Calculated properties

Cd₃SnP₂S₂ in Pmc2₁
functional: r2SCAN+rVV10
crystallographic density D_x: 4.81 g/cm³
decomposition energy (negative if stable): 9 meV/atom
cohesion energy: 3.05 eV per atom

CaY₂SbPo₂ in P3̄m1
functional: DFT-r2SCAN
lowest principal value of ρ_e-ph at 300 K from the r2SCAN functional: 24.12 μΩ·cm
ρ_max/ρ_min over crystal directions in r2SCAN: 4.31
electrical resistivity due to phonon scattering at 77 K, calculated with Ziman's formula and the r2SCAN functional: 5.99 μΩ·cm
phonon-limited temperature coefficient of resistivity α (r2SCAN, 300 K): 0.351 % per K
Drude relaxation time at 300 K (r2SCAN): 17.3 fs
ħω_p (r²SCAN): 2.95 eV

AgOCN in P2₁/m
functional: r2SCAN+D4
atomic volume: 14.2 Å^3/atom
observed: volume 14.89 Å³/atom (diffraction)

Rb₂PbSnBr₆ in Fm3̄m
functional: r2SCAN+rVV10
m_e*: 0.25 m_0

SrLa₂Sn₂As₄ in P3̄m1
functional: HSE06 with spin-orbit coupling
bandgap calculated using HSE06 with SOC: 0.02 eV
E_inv (HSE06, negative for inverted bands): 0.03 eV
topological gap (HSE06): 0.00 eV

Ni₄P₅S₃ in R3
functional: DFT-r2SCAN
magnetic moment per atom: 0.13 μB/atom

LiSnBr₃ in R3c
functional: DD-r2SCANH with spin-orbit coupling
theoretical electronic band gap: 4.44 eV

LaAgCdAs2 in P3m1, gap: HSE06, wavelength: 2000, thickness: 500
functional: r2SCAN+rVV10 with independent particles and HSE06's gap, at 2000 nm
real part of the refractive index at 2000 nm (provided the direct gap exceeds the photon energy): 3.85
birefringence Δn at 2000 nm for a photon energy below the direct gap: 0.080

InGaS₃ in Cmc2₁
functional: HSE06+D3
theoretical lowest direct bandgap: 2.99 eV
crystallographic density D_x: 4.34 g/cm³
decomposition energy (negative if stable): -10 meV/atom
observed: InGaS3 (P61): band gap 2.73 eV (imaging spectroscopic ellipsometry)

tetragonal YSi₂
functional: r2SCAN+rVV10
magnetic moment per atom: 0.00 μB/atom

YSb₂O₆ in P3̄1m
functional: DFT-PBEsol
ΔH_f: -1.97 eV per atom

Ba5Pd6Ge6 in Im-3m
functional: a learned potential, Reuss's bound at 300 K, on a structure that the potential relaxed and DFT didn't
Reuss bulk modulus at 300 K from a machine-learning interatomic potential: 65.4 GPa

NbSe₂I₂ in C2/m
functional: DFT-HSE06
theoretical electronic band gap: 1.67 eV

Al₄CrO₅(OH)₅ in Pnma
functional: r2SCAN+rVV10
remark: the magnetic order is undecided
magnetic moment per atom: 0.00 μB/atom

Na₂Ga₂S₃ in C2/m
functional: DFT-r2SCAN
magnetic moment per atom: 0.00 μB/atom

cubic Laves phase LaRh₂
functional: DFT-r2SCAN
ħω_p (r²SCAN): 3.66 eV
ρ(300 K) for 8 nm × 8 nm wire from r2SCAN: 52.5 μΩ·cm
electrical resistivity due to phonon scattering at 77 K, calculated with Ziman's formula and the r2SCAN functional: 5.30 μΩ·cm
phonon-limited temperature coefficient of resistivity α (r2SCAN, 300 K): 0.349 % per K
Drude relaxation time at 300 K (r2SCAN): 13.2 fs
ρ_max/ρ_min over crystal directions in r2SCAN: 1